At the DFT-LDA level, CuIn₄MgS₈ (space group F4̄3m, no. 216) shows an enthalpy of mixing ΔH_mix from the I41/amd end members CuIn₂S₄ and MgIn₂S₄ of 12.20 meV per atom. At the DFT-LDA level, a (110) slab of CdO (thickness ≈ 14 Å, Mg substituted for the outermost Cd) shows a mean nearest-neighbor separation of 2.071 Å, a thickness d from the bottommost to the topmost atom of 11.85 Å and a dNN between a substituted site and the rest of the film of 1.908 Å. According to PBE+D3(BJ), ordered Mg₀.₅Zn₀.₂₅Cd₀.₂₅Cl₂ (space group P1̄, no. 2) has an ε∞ (isotropic average) of 3.195. At the DFT (PBE) level, a (001) film of Cu3Al2 (about 10 Å thick ({103} on the underlying tetragonal axes), with Sn for the outermost Al) shows a work function of 4.4 eV. At the B3LYP level, ClOV (space group Pmmn, no. 59) (+1.5% biaxial strain in the (001) plane) shows a theoretical max. energy gap near EF of 2.584 eV, a theoretical E_LUMO − E_HOMO of 2.584 eV and a maximum local spin moment of 1.859 μB. Measurements on unstrained ClOV (Pmmn) find a band gap of 2.0 eV and an ordered moment of 1.3 μB (for V, 2 K, neutron powder diffraction). According to PBE+D3, an isolated sheet of 1T-S₂Sn (3-layer) has a CBM depth below vacuum of 5.3 eV. Measurements on S2Sn (P-3m1) find an electron affinity of 4.2 eV. At the PET-OMat-S (machine-learned potential) level, AuSi₃Sr (space group I4mm, no. 107) shows a formation energy of -0.4 eV per atom. According to rSCAN, Al₂As₂InP (100) (space group Imm2, no. 44) (slab thickness = 8.2 Å) has a CBM depth below vacuum of 4.1 eV.